Calculated properties

tetragonal ordered ZnS0.75Te0.25 in P-4m2, neutral S vacancy (site 2 of 2), calculated in a cell of 32 atoms | DFT-HSE06 | theoretical widest gap near the Fermi level: 2.223 eV | theoretical gap between filled and empty levels: 2.223 eV
cubic Ba4LiO12Ta3 in Im-3m, neutral Ta vacancy, calculated in a cell of 40 atoms | DFT-r2SCAN | theoretical widest gap near the Fermi level: 1.706 eV | theoretical gap between filled and empty levels: 0.000 eV
AgAuS2 in P21/c, neutral S vacancy (site 1 of 2), 32-atom cell | HISS+SOC | theoretical widest gap near the Fermi level: 0.887 eV | theoretical gap between filled and empty levels: 0.887 eV
Y2VPO8 in I-4m2, Ge substituting for P, 1 in 4 | DFT-HSE06 | theoretical widest gap near the Fermi level: 4.139 eV | theoretical gap between filled and empty levels: 0.591 eV | net spin moment of the cell: 1 μB | largest spin moment on one atom: 0.203 μB
monoclinic ordered AgAlS0.5Te1.5 in C2, O-for-S substitution, 1 out of 4 | DFT-HSE06 | theoretical widest gap near the Fermi level: 2.225 eV | theoretical gap between filled and empty levels: 2.225 eV
Ga5Al3AsSb7 in Pmm2, neutral Ga-on-Al antisite (site 3 of 3), 32-atom cell | PBE0 | theoretical widest gap near the Fermi level: 1.533 eV | theoretical gap between filled and empty levels: 1.533 eV
FePO4 in P-1, neutral O vacancy (site 1 of 4), 36-atom cell | DFT-r2SCAN | theoretical widest gap near the Fermi level: 1.230 eV | theoretical gap between filled and empty levels: 1.230 eV
CaRuO4 in I41, neutral O vacancy, 24-atom cell | HISS | theoretical widest gap near the Fermi level: 2.328 eV | theoretical gap between filled and empty levels: 2.328 eV | net spin moment of the cell: 0.000 μB | largest spin moment on one atom: 1.128 μB
olivine cobalt(III) phosphate, Ni-for-Co substitution, 12.5% Ni substitution | DFT-HSE06 (remark: not the ground state) | theoretical widest gap near the Fermi level: 2.149 eV | theoretical gap between filled and empty levels: 2.149 eV | largest spin moment on one atom: 3.173 μB
NaH3N2C2O3 in P21/m, P substituting for O (site 1 of 3), 1 in 12 | DFT-HSE06 | theoretical widest gap near the Fermi level: 1.755 eV | theoretical gap between filled and empty levels: 1.755 eV | net spin moment of the cell: 1 μB | largest spin moment on one atom: 0.251 μB
PtS in P42/mmc | B1WC | theoretical widest gap near the Fermi level: 1.615 eV | theoretical gap between filled and empty levels: 1.615 eV; vs lab value: optical gap = 0.8 eV (298 K)
monoclinic In2N8Sc3Y3 in P2/m | HSEsol | theoretical widest gap near the Fermi level: 1.748 eV | theoretical gap between filled and empty levels: 1.748 eV
triclinic As6BGa5 in P1, S-for-As substitution (site 5 of 6), 1 out of 24 | DFT (LDA) | theoretical widest gap near the Fermi level: 0.351 eV | theoretical gap between filled and empty levels: 0.000 eV
hexagonal YInO3 (yttrium indium oxide) in P6_3cm, Bi-for-In substitution, 1 out of 6 | B3PW91 | theoretical widest gap near the Fermi level: 3.316 eV | theoretical gap between filled and empty levels: 3.316 eV; vs lab value: undoped YInO3 (P63cm): band gap = 3.8 eV (powder, diffuse reflectance edge)
HgZnTe2 in C222, neutral Te vacancy (site 2 of 2), 24-atom cell | r²SCAN+D4 | theoretical widest gap near the Fermi level: 0.872 eV | theoretical gap between filled and empty levels: 0.872 eV
cubic Mg6O8Sn in Fm-3m, Au-for-Mg substitution, 1 out of 24 | DFT-HSE06 | theoretical widest gap near the Fermi level: 1.972 eV | theoretical gap between filled and empty levels: 1.972 eV | net spin moment of the cell: 1 μB | largest spin moment on one atom: 0.556 μB
BeCdO2 in I-42d | DFT (LDA) | theoretical widest gap near the Fermi level: 1.467 eV | theoretical gap between filled and empty levels: 1.467 eV
gamma-tellurium dioxide, Se-for-O substitution (next to 1 Te), 1 out of 16 | DFT-r2SCAN | theoretical widest gap near the Fermi level: 2.752 eV | theoretical gap between filled and empty levels: 2.752 eV; vs lab value: undoped TeO2 (amorphous): optical gap = 3.79 eV (UV optical absorption)
Sr2H2BrI in P4mm, Cl substituting for Br, 1 in 4 | DFT-PBEsol | theoretical widest gap near the Fermi level: 3.298 eV | theoretical gap between filled and empty levels: 3.298 eV
Ca2ZrSnN4 in P2/m | r²SCAN+D3(BJ)-ATM | theoretical widest gap near the Fermi level: 1.479 eV | theoretical gap between filled and empty levels: 1.479 eV
tetragonal Cs2H4Pt in P4_2/mnm, Ag-for-Pt substitution, 1 out of 4 | DFT-HSE06 | theoretical widest gap near the Fermi level: 2.337 eV | theoretical gap between filled and empty levels: 1.175 eV | net spin moment of the cell: 1 μB | largest spin moment on one atom: 0.195 μB
monoclinic Ge3SSeTe in Cm | HSE06@PBE | theoretical widest gap near the Fermi level: 0.583 eV | theoretical gap between filled and empty levels: 0.583 eV
tetragonal InN3Sc2 in P4/mmm, neutral Sc vacancy (site 2 of 3), calculated in a cell of 48 atoms | DFT-HSE06 | theoretical widest gap near the Fermi level: 1.479 eV | theoretical gap between filled and empty levels: 0.000 eV
rhombohedral ordered Ga1.5Al1.5BP4 in R3m, As-for-P substitution (site 1 of 8), 1 out of 24 | HSEsol | theoretical widest gap near the Fermi level: 1.520 eV | theoretical gap between filled and empty levels: 1.520 eV
rhombohedral As7Ga4In3 in R3, neutral As vacancy (site 1 of 3), calculated in a cell of 28 atoms | DFT-HSE06 | theoretical widest gap near the Fermi level: 0.719 eV | theoretical gap between filled and empty levels: 0.000 eV
orthorhombic VOF (vanadium(III) oxyfluoride) in Pnma | r²SCAN+D3(BJ)-ATM | theoretical widest gap near the Fermi level: 0.781 eV | theoretical gap between filled and empty levels: 0.781 eV
Ag2CO3 in P21/m | r²SCANh | theoretical widest gap near the Fermi level: 1.621 eV | theoretical gap between filled and empty levels: 1.621 eV; vs lab value: band gap = 2.5 eV (monoclinic)
Cs2SrMnBr6 in P-3m1, neutral Br interstitial, 30-atom cell | PBE0 | theoretical widest gap near the Fermi level: 2.422 eV | net spin moment of the cell: 14 μB | largest spin moment on one atom: 4.559 μB
Mg3Zn4Se7 in R3m, S substituting for Se (site 7 of 7), 1 in 21 | optB88-vdW | theoretical widest gap near the Fermi level: 1.608 eV | theoretical gap between filled and empty levels: 1.608 eV
monoclinic C3N6Y2 in C2/m, Se-for-N substitution (site 3 of 3), 1 out of 18 | DFT-HSE06 | theoretical widest gap near the Fermi level: 1.810 eV | theoretical gap between filled and empty levels: 1.810 eV | net spin moment of the cell: 1 μB | largest spin moment on one atom: 0.122 μB
Se10SnZr4, two-dimensional (2D) nanosheet | DFT-HSE06 | theoretical widest gap near the Fermi level: 1.041 eV | theoretical gap between filled and empty levels: 1.041 eV
orthorhombic LaInO3 in Pnma | Hartree-Fock | theoretical widest gap near the Fermi level: 12.53 eV | theoretical gap between filled and empty levels: 12.53 eV